First-principles data

crystal & space group & case & theory & remark & result & measured \\
\hline
MnVO$_{3}$ & P$\bar{1}$ & - & r2SCAN+rVV10 & - & mass density 4.98 g/cm^3; formation energy with respect to competing phases -4 meV per atom; energy of cohesion 5.84 eV/atom & - \\
Na3Ta6W8H15 & I4/mmm & - & r2SCAN & - & V/N 11.0 Å³/atom & - \\
Sc$_{2}$Zr$_{2}$NS$_{3}$ & R3m & - & r2SCAN & - & magnetic moment per atom 0.00 μ_B/atom & - \\
Al$_{2}$SiO$_{2}$N$_{2}$ & P2$_{1}$/m & - & HSE06 & - & calculated smallest direct band-gap energy E$_{g}$,dir 3.95 eV & Al2SiO2N2 (beta-sialon, P63/m): band gap 5.0 eV (ceramic) \\
Cu$_{3}$SeS$_{5}$ & Cm & - & r2SCAN+rVV10 & - & magnetic moment per atom 0.00 μ_B/atom & - \\
Ba$_{2}$MnTeO$_{6}$ & Fm$\bar{3}$m & transition: Néel & r2SCAN+U+rVV10 fit to orders, Monte Carlo & - & Néel temperature T$_{N}$ from a fit to the energies of magnetic orderings 28 K & Néel temperature 20 K \\
NiRuCl$_{6}$ & P312 & - & r2SCAN+U & - & mass density 3.18 g/cm^3; formation energy with respect to competing phases 2 meV per atom & - \\
AgCu(SeO$_{3}$)$_{2}$ & P2$_{1}$/m & - & r2SCAN & - & V/N 12.7 Å³/atom & - \\
KSr3GeCl3 & Pm-3m & - & HSEsol & - & calculated electronic band gap 0.49 eV & - \\
Mn$_{2}$CrSe$_{3}$ & P6$_{3}$/mcm & - & HSE06 & - & calculated smallest direct band-gap energy E$_{g}$,dir 1.13 eV & - \\
BaV2F6 & P63/mmc & - & r2SCAN+U & - & formation energy per atom -3.32 eV/atom & - \\
Sc$_{2}$RhPt & Fm$\bar{3}$m & - & PBE & - & mass density 9.23 g/cm^3; formation energy with respect to competing phases 11 meV per atom; energy of cohesion 5.98 eV/atom; N(E$_{F}$) 0.58 per eV per atom & - \\
SrMg$_{2}$As$_{2}$ & I4/mmm & - & r2SCAN & - & magnetic moment per atom 0.00 μ_B/atom & - \\
Ba$_{5}$Cd$_{2}$Sb$_{4}$O$_{2}$ & C2/m & - & PBE & - & formation energy per atom -1.34 eV/atom & - \\
HfOCl$_{2}$F & P4$_{2}$/mmc & - & r2SCAN & - & maximum atomic magnetic moment μ$_{max}$ 0.55 μB; μ_0M_s 0.10 T; lowest energy among non-FM spin configurations, referenced to FM 0.0 meV per magnetic atom & - \\
Zr$_{5}$Pt$_{3}$ & P6$_{3}$/mcm & - & r2SCAN & - & mass density 10.86 g/cm^3; formation energy with respect to competing phases 16 meV per atom; energy of cohesion 6.59 eV/atom; N(E$_{F}$) 0.97 per eV per atom & - \\
Li$_{10}$Co$_{2}$O$_{7}$ & I$\bar{4}$m2 & - & r2SCAN & - & maximum atomic magnetic moment μ$_{max}$ 2.32 μB; μ_0M_s 0.00 T; lowest energy among non-FM spin configurations, referenced to FM -92 meV per magnetic atom & - \\
Ba3MoO6 & P21/c & - & r2SCAN & - & calculated smallest direct band-gap energy E$_{g}$,dir 2.67 eV & - \\
tungsten dibromide dioxide & Fmm2 & - & r2SCAN+rVV10 & - & mass density 5.62 g/cm^3; formation energy with respect to competing phases -27 meV per atom; energy of cohesion 4.97 eV/atom & - \\
low-temperature orthorhombic NaCN & Pmmn & - & HSE06 & - & magnetic moment per atom 0.00 μ_B/atom & - \\
ordered AgI$_{0.5}$Br$_{0.5}$ & P4/mmm & - & AFQMC on cohesion (against r2SCAN+rVV10) & - & auxiliary-field quantum Monte Carlo correction to the cohesive energy -0.11 eV/atom & - \\
titanium(III) phosphate & I4$_{1}$/amd & - & r2SCAN & - & formation energy per atom -2.75 eV/atom & - \\
tetragonal Cu$_{3}$AsS$_{4}$ & - & - & HSE06 & - & calculated smallest direct band-gap energy E$_{g}$,dir 1.26 eV; mass density 4.43 g/cm^3 & band gap 1.2 eV, density 4.478 g/cm³ (lusonite, 298 K, mineral, pycnometric) \\
NaBaAsO$_{4}$ & P3m1 & - & HSE06 & - & calculated smallest direct band-gap energy E$_{g}$,dir 5.59 eV & - \\
CuPS$_{3}$ & C222 & - & HSEsol & - & V/N 18.9 Å³/atom & - \\
Sr$_{2}$Fe$_{2}$O$_{5}$ & I4/mmm & - & r2SCAN & - & magnetic moment per atom 0.00 μ_B/atom & - \\
Cs$_{3}$AuO$_{2}$ & P4$_{2}$/mnm & - & r2SCAN+rVV10 & - & formation energy per atom -1.17 eV/atom & - \\
In$_{4}$PbBi$_{4}$ & P3m1 & - & r2SCAN & - & mass density 7.11 g/cm^3; formation energy with respect to competing phases 27 meV per atom; energy of cohesion 2.44 eV/atom; N(E$_{F}$) 0.07 per eV per atom & - \\
Sr$_{2}$Au$_{2}$Bi & P4/mbm & - & PBE & - & V/N 29.3 Å³/atom & - \\
YMgSi & Pnma & - & r2SCAN & - & maximum atomic magnetic moment μ$_{max}$ 0.17 μB; μ_0M_s 0.09 T; absolute value of the spin polarization at E$_{F}$ 15 %; lowest energy among non-FM spin configurations, referenced to FM 4 meV per magnetic atom & - \\
CoMn$_{2}$F$_{6}$ & C2/m & - & PBE+U & the magnetic order is undecided & magnetic moment per atom 0.78 μ_B/atom & - \\
NaLiBeF$_{4}$ & P$\bar{3}$m1 & - & r2SCAN & - & mass density 2.66 g/cm^3; formation energy with respect to competing phases 77 meV per atom; energy of cohesion 4.64 eV/atom & - \\